Simulation summary

Task: estimate the DFT-PBEsol result for a (100)-oriented surface of T′-lanthanum copper oxide (film 4.0 angstroms in thickness).
Answer: average nearest-neighbor distance 2.097 angstrom, geometric slab thickness excluding atomic radii 2.015 angstrom and closest atom–atom distance 1.865 angstrom

Q: What does DFT (r2SCAN) give for a (0001)-oriented surface of Ga3Pt2 [P-3m1] (film 21.0 angstroms in thickness)?
A: The vacuum work function is 4.50 eV.

Q: What does r2SCAN+D3(BJ) give for 1T-stannic selenide [P-3m1]?
A: The unit-cell edge length a is 3.825 angstrom, the unit-cell parameter c is 6.228 angstrom, the volumetric mass density is 5.823 g cm⁻³, the average nearest-neighbor distance is 2.712 angstrom and the average distance between Se and its 3 nearest neighbours is 2.712 angstrom.
Experimentally, it has a = 3.811, c = 6.136 Å (diffraction) and a density of 6.01 g/cm³ (trigonal).

Q: What does DFT-PBE give for Zr_Hf in rock salt hafnium(III) nitride (Zr doping level: 6.25%)?
A: The N(E) within ~0.4 eV of E_F is 0.302 states/eV per atom.